First-principles data

A neutral Ga-on-Al antisite (GaAl) in ordered In₀.₂₅Ga₀.₅Al₀.₂₅P (Pmm2) (32-atom cell, from the pure elements) was studied in DFT-PBEsol, where its formation energy equals 0.36 eV.
The (110) facet of SnGe₂Se₂Te (Cmc2₁) (17.1 Å film) was studied in HSEsol (remark: doubtful: it includes the strain energy of another functional's geometry), where its surface energy equals 0.14 J/m2.
Experimentally, Ni (fcc, Fm-3m) has a vacancy formation energy of 1.79 eV. Within DFT-PBEsol, a neutral single vacancy (VNi) in fcc Ni (27-atom cell, from the pure elements) is found to have a formation energy of 1.74 eV.
The (11-20) surface of Zr3TaC2N2 (R-3m) (6.4 Å film) was studied in hybrid DFT (HSE06), where its calculated band gap equals 0.00 eV.
BaHBr2 (P2/m) was studied in DFT-PBEsol (remark: doubtful), where its hole mass (harmonic mean over directions) equals 0.877 m_e.
Within DFT (LDA), the (110) surface of Hf2NiC (Cmcm) (16.4 Å film) is found to have a calculated band gap of 0.00 eV.
Within DFT (LDA), the (110) surface of Y2ZnIn (P4/mmm) (12.7 Å film) (remark: doubtful: it includes the strain energy of another functional's geometry) is found to have a surface energy of 1.24 J/m2.
Within DFT-PBEsol, a Ta substitutional on Co (TaCo) in L10 CoPt (P4/mmm) (1 in 16) is found to have a substitution energy of -1.81 eV.
Measurements on CeRh2Si2 (I4/mmm) find an ordered moment of 1.5 μB (for Ce, at one third of the Néel temperature). CeRh₂Si₂ (I4/mmm) was studied in v2-sregTM, where its density of states within about 0.4 eV of the Fermi level equals 1.042 states/eV per atom, its spin polarisation near the Fermi level equals 40.72 % and its largest spin moment on one atom equals 0.598 μB.
A neutral Cr vacancy in La2CoCrO6 (R-3) (40-atom cell) was studied in DFT-PBEsol, where its net spin moment of the cell equals 6 μB and its largest spin moment on one atom equals 1.891 μB.
A Bi substitutional on Mn (BiMn) in MnAl (P4/mmm) (6.25% Bi) was studied in HISS, where its density of states within about 0.4 eV of the Fermi level equals 0.327 states/eV per atom, its spin polarisation near the Fermi level equals -40.51 %, its net spin moment of the cell equals 50.26 μB and its largest spin moment on one atom equals 3.803 μB.
A Sb substitutional on Cu (SbCu) in orthorhombic CuGeO₃ (1 in 8) was studied in r²SCAN+D3(BJ)-ATM (remark: not the ground state), where its net spin moment of the cell equals 6 μB and its largest spin moment on one atom equals 0.724 μB.